Simulation summary

According to r²SCANh, tetragonal LaOCl (P4/nmm) has a cell volume per atom of 20 Å^3/atom. In experiments on it, the volume is 19.47 Å³/atom (293 K, diffraction).
At the BEEF-vdW, with its ensemble's spread level, H4B2O4 (P2_1/c, no. 14) shows a formation energy per atom of -1.3 eV/atom. In experiments on H4B2O4 (phase not stated), the formation enthalpy is -1410 kJ/mol, or -1.461 eV/atom (single crystal, 298.15 K, solution reaction calorimetry).
At the MS2 level, A15 Mo3Ga (Pm-3n, no. 223) shows a lattice parameter a of 4.925 Å. In experiments on it, a = 4.939 Å (65 K, diffraction).
According to revPBE+D3, alpha-MnAs (P6_3/mmc, no. 194) has a Mn spin magnetic moment m_s of 2.48 μ_B and an As spin magnetic moment m_s of 0.09 μ_B. As measured, it has an ordered moment of 2.7 μB (powder, for Mn, 293 K, form factor extrapolated to H = 0, neutron diffraction) and an ordered moment of 0.23 μB (NiAs type, for As, induced, antiparallel to Mn moment, neutron diffraction).
According to RPBE, EuCdGeSe4 (Ama2, no. 40) has a lattice parameter a of 11.104 Å, a cell parameter along the b axis of 10.990 Å and a length of lattice vector c of 6.843 Å. Experiment gives it a = 10.752, b = 10.627, c = 6.674 Å (293 K, X-ray diffraction, on the paper's own axes).
According to revPBE, B2 YAg has a cell volume per atom of 25 Å^3/atom. As measured, it has a volume of 23.52 Å³/atom (diffraction).
At the optB88-vdW level, NaAl11O17 (P6_3/mmc, no. 194) shows a C33 of 257 GPa, a C44 of 37.5 GPa and a C66 of 98.6 GPa. In experiments on it, the C33 is 245 GPa (beta alumina, single crystal, inelastic neutron scattering), the C44 is 45 GPa (beta alumina, single crystal, optical interferometry) and the C66 is 108 GPa (beta alumina, single crystal, optical interferometry).
At the B3LYP level, Ta4AlC3 MAX phase shows a formation energy per atom of -0.5 eV/atom.
At the PET-OMATPES (a learned potential that was trained on r²SCAN), at its own relaxed structure and not DFT's level, MnP-type PtSi shows a cell volume per atom of 15 Å^3/atom. Experiment gives it a volume of 14.79 Å³/atom (diffraction).
According to r²SCANh, wurtzite-stannite Cu2CdGeS4 (Pmn21) has a computed min. direct gap of 1.55 eV. Experiment gives Cu2CdGeS4 (Pmn21) a band gap of 2.04 eV (powder, external quantum efficiency edge).
At the PBE+D3 level, rock-salt RbCl (Fm-3m) (remark: of the electrons alone, at long wavelengths) shows an optical index n of 1.53 and a double refraction of 0.000. Measurements on it find a refractive index of 1.46 (at 10600 nm).
At the r²SCAN level, monoclinic MgWO4 shows an aggregate shear modulus of 69.0 GPa, a tensile modulus (isotropic) of 180 GPa, a Poisson's ratio (polycrystalline average) of 0.304, a C11 of 235 GPa, a C12 of 105 GPa and a C13 of 105 GPa.
At the AM05 level, PrFe4P12 (Im-3) (remark: 4f moments left out) shows a Fe spin magnetic moment m_s of 0.00 μ_B.
According to HSEsol, SrB6 (Pm-3m) has a lattice parameter a of 4.166 Å. When it is measured, a = 4.2 Å (CaB6 type (D21)).
At the QSGW with the vertex level, anosovite-type Ta3N5 (on the r2SCAN structure) shows a computed min. direct gap of 2.80 eV.
According to revPBE, FeSi-type PdGa has a lattice parameter a of 4.993 Å. As measured, it has a = 4.897 Å (295 K, diffraction).
According to revTPSS, rutile-type CrO2 has a computed energy band gap of 0.0 eV.
At the B3LYP level, yttrium aluminum garnet (Y3Al5O12) shows a lattice parameter a of 12.081 Å. Measurements on it find a = 12 Å (cubic).
According to r²SCAN0, kesterite-type Cu2ZnGeSe4 has a cell volume per atom of 22 Å^3/atom. In experiments on Cu2ZnGeSe4 (I-42m), the volume is 21.73 Å³/atom (diffraction).
According to vdW-DF3-opt2, FeB-type LaSi (Pnma) has a cell volume per atom of 25 Å^3/atom. In experiments on it, the volume is 25.16 Å³/atom (diffraction).
At the r²SCAN+D4 level, rock-salt YSb (Fm-3m, no. 225) shows a formation energy per atom of -1.4 eV/atom. Experiment gives YSb (Fm-3m) a formation enthalpy of -50 kcal/mol (NaCl type).
According to optB86b-vdW, TlAgSe2 (P-31m, no. 162) has a formation energy per atom of 0.1 eV/atom.
At the B3LYP level, mullite-type BiMn2O5 shows a lattice parameter a of 7.725 Å, a cell parameter along the b axis of 8.573 Å and a length of lattice vector c of 5.782 Å. As measured, BiMn2O5 (Pbam) has a = 7.54, b = 8.534, c = 5.766 Å (diffraction, on the paper's own axes).
According to optB86b-vdW, rock-salt TaC (Fm-3m) has an incompressibility of 336 GPa. Experiment gives it a bulk modulus of 330 GPa (298 K, isothermal).